DFT results

Within PBE0@PBE, CdZn₅Se₆ [P3m1, no. 156] is found to have a theoretical smallest valence-to-conduction band gap at the same k-point of 2.437 eV. As measured, CdZn5Se6 (alloy, F-43m) has a band gap of 2.43 eV (295 K, free-exciton photoluminescence).